Cs3ScCl6 (Fm-3m): theory against experiment

Lattice constant a: calculated: r²SCAN 11.43 Å | expt.: 11.127 Å (293 K, diffraction)
Volume: calculated: SCAN 37.02 Å³/atom; the RPA on the volume (on PBEsol's orbitals) 36.41 Å³/atom; PET-OMat-S (machine-learned potential) 38.62 Å³/atom; GGA-PBE 38.62 Å³/atom; r2SCAN+rVV10 36.27 Å³/atom; AM05 37.88 Å³/atom; GGA-PBEsol 36.02 Å³/atom; r²SCAN 37.36 Å³/atom; BLYP 38.57 Å³/atom | expt.: 34.44 Å³/atom (293 K, diffraction)